Calculated properties

[r2SCAN] lead magnesium tin selenide Pb₂MgSnSe₄ (P2/m, #10), ε_[010] = +0.75%, uniaxial (remark: doubtful: the gap is so narrow that the bands may be crossed or inverted): calculated band gap = 0.10 eV
[HSE06] intermetallic HfRhNiSn (F4̄3m, #216) (remark: without LO-TO splitting): top optical phonon = 169 cm-1
[LDA] Pt3Cd (Pm-3m) (remark: doubtful): mean Fermi velocity = 3.915 10⁵ m/s
[PBEsol] ordered Cs₀.₅K₀.₅MgSb₀.₂₅P₀.₇₅ (I4mm, #107): energy of formation = -0.61 eV/atom
[r2SCAN] LaBi₂O₄Br (P4/mmm, #123), ε_[100] = +1.6%, uniaxial: volume = 18.7 Å³/atom
[PET-OMat-S (machine-learned potential)] intermetallic Ru₅Ni (P6̄m2, #187), ε_[11̄00] = +3.6%, uniaxial: volume = 13.6 Å³/atom
[PBEsol] RaSrSeTe (R3m, #160), same cell size and shape as BaSrSeTe (remark: without LO-TO splitting): top optical phonon = 142 cm-1
[HSE06] lithium magnesium tin telluride Li₂MgSnTe₄ (P2/m, #10): volume = 26.4 Å³/atom
[HSE06] tin cadmium sulfide SnCdS₂ (C2, #5), same cell size and shape as SnHgS₂: calculated band gap = 1.06 eV
[MACE-MPA-0 (machine-learned potential)] orthorhombic Ba₂In₂O₅, (001) biaxial strain, ε = +2%: volume = 18.2 Å³/atom; vs experiment: unstrained Ba2In2O5 (Ima2): volume = 16.97 Å³/atom (diffraction)
[r2SCAN] strontium scandium oxide Sr₃Sc₂O₆ (I4/mmm, #139), same cell size and shape as Sr₃Al₂O₆: mean distance to the nearest neighbour = 2.064 Å, mean distance from the Sc site to its 5 nearest neighbours = 1.942 Å
[r²SCAN+rVV10] silver zirconium indium carbide AgZr₄InC₂ (P6̄m2, #187): energy of formation = -0.70 eV/atom
[HSE06] CrC (Fm-3m), -0.8% biaxial strain in the (110) plane: net moment = 0.99 μB/atom
[vdW-DF-cx] RbNaCdTe2 (I-4m2): volume = 34.1 Å³/atom
[r2SCAN] Zn4SeS2Te (I-4): mean electron mass = 0.16 m_e
[PBEsol] Pb₂CdSTe₂ (P3̄m1, #164): calculated smallest direct gap = 0.640 eV